Computed values

| Compound | Space group | Case | Functional | Theoretical band gap [eV] | measured |
|---|---|---|---|---|---|
| TlSe-type InGaSe2 | I4/mcm | +1.5% biaxial strain in the (110) plane | WC | 0.00 | - |
| PbZnSTe | P4/mmm | at 0.5 GPa | optB88-vdW | 0.00 | - |
| WMoS$_{4}$ | P$\bar{6}$m2, No. 187 | -2% equibiaxial strain in (0001) | DFT-HSE06 | 1.38 | unstrained WMoS4 (alloy, P63/mmc): band gap = 1.4 eV (photoluminescence at ambient conditions) |
| rutile germanium(IV) oxide | P4$_{2}$/mnm, No. 136 | under uniaxial strain of -1.5% in the [001] direction | HSE06@PBE | 3.35 | unstrained GeO2 (rutile, P42/mnm): band gap = 4.68 eV |